Computed values

When Au (Fm-3m) is calculated with revTPSS, the electronic DOS in a window of about ±0.2 eV centered on the Fermi energy is 0.279 states/eV per atom, the average vF is 13.57 10⁵ m/s, the Hill shear modulus is 29.86 GPa, the E_VRH is 84.82 GPa, the C11 is 199.0 GPa and the C12 is 167.1 GPa. As measured, it has a shear modulus of 27.5 GPa, a Young's modulus of 78 GPa (isotropic), a C11 of 186 GPa (fcc, single crystal, 298 K) and a C12 of 157 GPa (single crystal, 298 K, adiabatic).
We ran DFT-PBEsol on Ag₆AuCuIn₄ (Cm) and found that its density ρ is 10.58 g/cm³, its nearest-neighbor distance averaged over all atoms is 2.848 angstrom, its length of lattice vector a is 10.20 angstrom, its unit cell dimension b is 9.531 angstrom, its c lattice constant is 5.087 angstrom and its β (conventional cell) is 119.8 °.
We ran PET-OMat-S (machine-learned potential) on Au₃Co₃O₈ (R32) and found that its lowest zone-center optical phonon frequency (negative if imaginary) is -116.7 cm-1.
We ran DFT-PBE on CsCl-type CsBr (Pm-3m) and found that its νH is 0.273, its longitudinal acoustic velocity (polycrystalline average) is 2.242 km s⁻¹, its S-wave velocity of the polycrystalline material is 1.254 km s⁻¹ and its elastic-constant Debye temperature TD is 119.3 K. When it is measured, the Poisson's ratio is 0.27, the longitudinal speed of sound is 2.478 km/s (CsCl type, single crystal, 298 K, Hill average of single-crystal constants, ultrasonic pulse), the transverse speed of sound is 1.393 km/s (CsCl structure, polycrystal, derived from elastic constants and density, VRH average) and the Debye temperature is 145 K (single crystal, calorimetric, specific heat at 1.7-20 K).
When Se₈Sn₃Ti (C2/m) is calculated with r2SCAN+D3(BJ) (remark: doubtful), the electronic DOS in a window of about ±0.4 eV centered on the Fermi energy is 0.162 states/eV per atom.
We ran DFT-PBEsol on Fe₄LiNa₃S₈ (P1) and found that its computed E_gap is 0.5 eV.
When GeLa₂O₆Pb (I4/m) is calculated with MACE-MPA-0 (machine-learned potential), the lowest zone-center optical phonon frequency (negative if imaginary) is -186.7 cm-1.
We ran DFT-PBEsol on O₆Pb₂SnTi (P4mm) and found that its mean atomic volume is 13 Å^3/atom.